Calculated properties

* YMn₂B₂ [No. 139]: PET-OMat-S (machine-learned potential) elastic constant C44 120.7 GPa, Poisson's ratio (Hill average) 0.116
* Fe₂PdNi₆, (001)-cut slab, ≈7-Å-thick layer with the outermost Ni substituted by Mn, indices in the ordered crystal's lattice basis: PBEsol+DMFT calculated band gap 0.00 eV
* MgY₂GeO₆ [No. 148], (112̄0) surface, 10.8 Å thick film: HISS electron affinity 2.02 eV
* ZrFeCo₄ [No. 216], neutral Fe vacancy (V_Fe), supercell size: 24 atoms: LDA density of states within about 0.4 eV of the Fermi level 1.389 states/eV per atom, spin polarisation near the Fermi level -54.28 %, net spin moment of the cell 25.29 μB, largest spin moment on one atom 2.870 μB
* ordered TiPtGe₀.₄Si₀.₆ [No. 44], vanadium dopant on a Ti site (site 1 of 3), substitution level 1/10: r²SCAN net spin moment of the cell 1 μB, largest spin moment on one atom 1.234 μB
* GaBP₂ [No. 115], neutral interstitial Kr (Krᵢ), 32-site supercell, all Δμ = 0 relative to the elemental phases: HSE06 (remark: doubtful: it includes the strain energy of another functional's geometry) defect formation energy 7.80 eV
* Ni₆CuIn₅ [No. 187], Pd dopant on a Ni site (Pd_Ni), substitution level 1/18: PET-OMat-S (machine-learned potential) substitution energy -0.41 eV
* Hf₄GaAsN₂ [No. 187], (112̄0) surface, 6.6 Å thick film: r2SCAN+SOC work function 3.46 eV
* In2Ga2AsSb3 [Pm], neutral Sb-on-Ga antisite (next to 4 Sb), 32-atom cell, from the pure elements: r²SCAN defect formation energy 1.94 eV
* Pt₃Pd [No. 194], (0001) surface, 9.3 Å thick film: v2-sregTM (remark: doubtful) density of states within about 0.2 eV of the Fermi level 1.774 states/eV per atom
* ZrAu₂Ga [No. 225], (110) surface, 4.6 Å thick film: r2SCAN+SOC work function 4.34 eV
* rhombohedral LaAlO₃ [No. 167], Nb dopant on an Al site (Nb_Al), substitution level 1/8: HSE06 calculated widest gap near the Fermi level 3.630 eV, calculated gap between filled and empty levels 1.460 eV, net spin moment of the cell 2 μB, largest spin moment on one atom 1.339 μB [experiment: undoped LaAlO3 (R-3c): band gap 5.6 eV (single crystal, optical measurement)]